Computed values

When the neutral B interstitial in GaPt5Mg [P4/mmm] (28-atom cell) is calculated with HISS, the average DOS within approximately ±0.4 eV of the Fermi level is 0.439 states/eV per atom. We ran GGA-PBEsol on ScNbSi [I4/mmm] and found that its average DOS within approximately ±0.4 eV of the Fermi level is 0.873 states/eV per atom. When Zn substituting for Si in LaMg2Si2 [P4/mmm] (1 in 16) is calculated with r2SCAN+SOC, the average DOS within approximately ±0.4 eV of the Fermi level is 0.319 states/eV per atom. We ran MS1 on Ga substituting for Au in SnAuPt6 [P4/mmm] (1 in 4) and found that its average DOS within approximately ±0.4 eV of the Fermi level is 0.817 states/eV per atom. We ran OFR2 on Co3RhLa2As4 [P-4m2] and found that its average DOS within approximately ±0.4 eV of the Fermi level is 0.581 states/eV per atom, its near-EF spin polarization is 7.05 % and its highest spin magnetic moment among all atomic sites is 0.864 Bohr magnetons. We ran GGA-PBEsol on Ni substituting for Zn (site 3 of 3) in AlZn4Ca2Ge3 [P-4m2] (1 in 16) and found that its average DOS within approximately ±0.4 eV of the Fermi level is 0.210 states/eV per atom. We ran r²SCAN on a neutral Ni-on-Mg antisite defect in Ni9MgSb2 [P4/mmm] (48-atom cell) and found that its average DOS within approximately ±0.4 eV of the Fermi level is 0.661 states/eV per atom, its near-EF spin polarization is -27.32 %, its total spin moment ms of the cell is 5.451 Bohr magnetons and its highest spin magnetic moment among all atomic sites is 0.864 Bohr magnetons. When a neutral Te-on-Ag antisite (site 1 of 2) in AgSbTe2 [P-3m1] (36-atom cell) is calculated with GGA-PBEsol, the average DOS within approximately ±0.4 eV of the Fermi level is 0.473 states/eV per atom. When HgPdLa [P31m] is calculated with HSE, the average DOS within approximately ±0.4 eV of the Fermi level is 0.577 states/eV per atom. We ran GGA-PBEsol on the neutral H interstitial in Cu8Ni4Y [C2/m] (26-atom cell) and found that its average DOS within approximately ±0.4 eV of the Fermi level is 0.576 states/eV per atom. As measured, AlNi3 (Pm-3m) has an ordered moment of 0.075 μB (cubic Cu3Au type (L1_2), for Ni, magnetisation). We ran LDA on gamma′-AlNi3 and found that its average DOS within approximately ±0.4 eV of the Fermi level is 1.091 states/eV per atom, its highest spin magnetic moment among all atomic sites is 0.000 Bohr magnetons and its near-EF spin polarization is -25.25 %. When a neutral Mo vacancy (site 4 of 7) in Mo13Ti3 [Amm2] (32-atom cell) is calculated with HSE, the average DOS within approximately ±0.4 eV of the Fermi level is 0.615 states/eV per atom.